Computed values

[rVV10] ordered W0.75Mo0.25Te2 (space group P-6m2): bulk elastic modulus = 41 GPa
[GGA-PBEsol] rock-salt YSb (space group Fm-3m): bulk elastic modulus = 65 GPa [measured: bulk modulus = 58 GPa]
[MACE-MPA-0 (machine-learned potential)] Mg2Ni (space group I4/mcm): bulk elastic modulus = 59 GPa
[GGA-PBEsol] AlBP2 (space group R3m): bulk elastic modulus = 108 GPa
[GGA-PBE] Sc6Lu2CN (space group Fm-3m): bulk elastic modulus = 77 GPa
[GGA-PBEsol] LiCdBi (space group F-43m): bulk elastic modulus = 38 GPa
[SevenNet-0 (machine-learned potential)] CuInW2O8 (space group P2): bulk elastic modulus = 110 GPa
[PET-OMat-S (machine-learned potential)] Li4VO4 (space group I-4): bulk elastic modulus = 56 GPa
[GGA-PBEsol] wurtzite LiCl: bulk elastic modulus = 26 GPa [measured: LiCl (Fm-3m): bulk modulus = 31.8 GPa (adiabatic)]
[GGA-PBEsol] RuSi (space group P213), at the lattice parameters of CoSi: bulk elastic modulus = 571 GPa
[MACE-MPA-0 (machine-learned potential)] MnCoPtNi (space group Pmmm): bulk elastic modulus = 198 GPa
[PET-MAD-S 1.6 (machine-learned potential)] In7P4As3 (space group Cm): bulk elastic modulus = 61 GPa
[PET-MAD-S 1.6 (machine-learned potential)] LiMg (space group P4/mmm) (remark: doubtful): bulk elastic modulus = 26 GPa
[PET-OMat-S (machine-learned potential)] Hg2ZnTe3 (space group C2): bulk elastic modulus = 16 GPa
[PET-OMat-S (machine-learned potential)] Pb2TiNbO6 (space group P4/mmm): bulk elastic modulus = 173 GPa
[GGA-PBEsol] alpha-PbO2-type GeO2: bulk elastic modulus = 240 GPa [measured: bulk modulus = 256 GPa (powder, diamond-anvil X-ray diffraction)]
[GGA-PBEsol] AlB2-type TiB2 (space group P6/mmm): bulk elastic modulus = 265 GPa [measured: bulk modulus = 237 GPa]
[MACE-MPA-0+D3(BJ) (machine-learned potential)] LaSbIn2O6 (space group P-3m1): bulk elastic modulus = 123 GPa
[r²SCAN] hexagonal CdS: bulk elastic modulus = 60 GPa [measured: bulk modulus = 61.5 GPa]
[PET-OMAD-S (machine-learned potential)] BaTaS3 (space group P63/mmc): bulk elastic modulus = 52 GPa
[GGA-PBEsol] Ag2Ga2TeSe3 (space group Fmm2): bulk elastic modulus = 56 GPa
[PET-MAD-S 1.6 (machine-learned potential)] Nb3N2 (space group R-3m): bulk elastic modulus = 231 GPa
[PET-OMat-S (machine-learned potential)] Ti2CoAl (space group P4/mmm): bulk elastic modulus = 125 GPa
[rigid-ion Morse (force field)] Sr2ZrTiO6 (space group P4/mcc): bulk elastic modulus = 162 GPa
[GGA-PBE] RuCuAl2 (space group P4/mmm): bulk elastic modulus = 157 GPa
[r²SCAN] AgHF2 (space group R-3m): bulk elastic modulus = 45 GPa
[PET-OMat-S (machine-learned potential)] YScInN3 (space group P3m1): bulk elastic modulus = 162 GPa
[r²SCAN] rock-salt GeTe: bulk elastic modulus = 52 GPa [measured: GeTe (R3m): bulk modulus = 36.7 GPa (resonant ultrasound spectroscopy at room temperature)]
[r²SCAN] TiAgAl (space group P3m1): bulk elastic modulus = 109 GPa
[rigid-ion Morse (force field)] Li2Sc2SiGe3O12 (space group P1): bulk elastic modulus = 96 GPa
[GGA-PBE] full-Heusler Co2FeAl: bulk elastic modulus = 189 GPa
[PET-MAD-S 1.6 (machine-learned potential)] CsGeFI2 (space group Pm): bulk elastic modulus = 7 GPa